DFT results

Formula  Space group  System  Theory  Remark  Result  measured
RbCuAlN₂  P4̄m2  (001) biaxial strain, ε = +1%  HSEsol  -  highest spin magnetic moment among all atomic sites 0.545 μB  -
CdZnTe₂  R3m  -  r²SCAN  -  calculated Eg (direct) 1.341 eV  -
SrCaTi2O6  Cmcm  -2.25% biaxial strain in the (010) plane, other dimensions held  rigid-ion Morse (force field)  -  strain-induced change in total energy 15.09 meV/atom; mean in-plane stress σ∥ (positive = tensile) -9.716 GPa  -
fluorite HfO₂  -  -  GGA-PBE  -  average electron effective mass 0.86 mₑ  -
YGaAl2N4  P3m1  -  GGA-PBE  -  static εr 12  -
Cs₂CuBiCl₆  Fm3̄m  external pressure of 4 GPa  GGA-PBEsol  -  volume 25 A^3/atom  -
wurtzite AlN  P63mc  +2% uniaxial strain along [0001]  GGA-PBEsol  -  average electron effective mass 0.29 mₑ  -
InGaZnO4  R3m  -1.2% uniaxial strain along [0001]  BLYP  -  strain-induced change in total energy 0.899 meV/atom; σ_uniaxial (tensile > 0) -1.877 GPa  -
AgRu₃  Pm3̄m  -  GGA-PBEsol  -  E_f 0.6 eV per atom  -
In₄SeS₃  Pm  -  GGA-PBE  doubtful: it relaxed to a cell whose proportions differ from the given one's by over 8%  volume 27 A^3/atom  -
NaBiGe₂P₄  I4̄  -  PET-OMat-S (machine-learned potential)  -  lowest optical phonon frequency at Γ (imaginary shown as negative) 74.60 cm^-1  -
Sr₂AlTaO₆  P4/mmm  external pressure of 2 GPa  HSE06@PBE  -  calculated Eg (direct) 3.527 eV  -
hcp Mg  P6₃/mmc  (101̄0) biaxial strain, ε = +1.5%  GGA-PBE  -  volume 23 A^3/atom  unstrained Mg (P63/mmc): volume 23.24 Å³/atom (diffraction)
Zn2STe  P3m1  -  WC  -  calculated Eg (direct) 0.344 eV  -
Pb₃SSe₂  Immm  (001) biaxial strain, ε = +1.2%  GGA-PBE  -  unit-cell parameter a 4.396 Å; lattice constant b 6.230 Å; lattice parameter c 12.93 Å; density 7.610 g/cm3; mean nearest-neighbour distance 3.058 Å; shortest S–neighbor distance in the first coordination shell 3.022 Å  -
MgSiN₂  P3m1  -  PET-OMAD-S (machine-learned potential)  -  E_f -1.0 eV per atom  -
Pb2CuO3  Immm  -  GGA-PBE  -  volume 16 A^3/atom  -
SnSe  -  sheet  PET-OMat-S (machine-learned potential)  without LO-TO splitting  top zone-centre optical mode 194 cm^-1  -
h-BN  P6₃/mmc  -  GW (G0W0 from PBEsol)  -  calculated VBM–CBM gap 5.1 eV  band gap 6.4 eV (hexagonal, approximate)
cubic SrTiO₃  Pm3̄m  at the lattice parameters of SrNbO₃  GGA-PBEsol  -  calculated VBM–CBM gap 1.6 eV  unstrained SrTiO3 (cubic perovskite, Pm-3m): band gap 3.3 eV (indirect, approximate)
MgZn₃O₄  I4̄2m  (100) biaxial strain, ε = +1.5%  GGA-PBE  -  calculated Eg (direct) 1.208 eV  Mg0.25Zn0.75O (alloy, wurtzite, P63mc): band gap 3.8 eV (film, 300 K, optical absorption)
WMoO₆  Cmcm  (001) biaxial strain, ε = -3%  GGA-PBEsol  doubtful  mean nearest-neighbour distance 1.792 Å; shortest Mo–neighbor distance in the first coordination shell 1.713 Å  -
Ge5Si7  Cm  -  GGA-PBE  -  volume 22 A^3/atom  -
Cs₆Cr₂O₅  Cm  -  GGA-PBE  -  volume 27 A^3/atom  -
HfVSe₄  P3̄m1  -  PBE+D3(BJ)  -  total magnetic moment per atom 0.2 Bohr magnetons per atom  -
ZrSi  Cmmm  -  PW91  -  DOS within ~0.2 eV of EF 0.451 states/eV per atom  -
La₂O₃  P6/mmm  starting from the P6̄2m structure  GGA-PBEsol  -  volume 22 A^3/atom  La2O3 (Ia-3): volume 18.62 Å³/atom (diffraction)
Janus SnSSe  P3m1  +1% biaxial strain in the (0001) plane, other dimensions held  GW (G0W0 from PBE)  -  calculated VBM–CBM gap 1.2 eV  SnSSe (alloy, P-3m1): band gap 1.59 eV (nanostructure, diffuse reflectance)
CoNi₂Si₆  P3̄m1  uniaxial strain ∥ [0001]: -2.4%  SevenNet-0 (machine-learned potential)  -  volume 13 A^3/atom  -
GdAg₃Si₂  P6/mmm  -  GGA-PBEsol  -  volume 18 A^3/atom  -
In3Ga2P2As3  R3m  +1% biaxial strain in the (0001) plane  HSE  -  calculated Eg (direct) 0.616 eV  -
LuAlO₃  R32  -  revPBE  doubtful: it includes the strain energy of another functional's geometry  E_f -3.0 eV per atom  -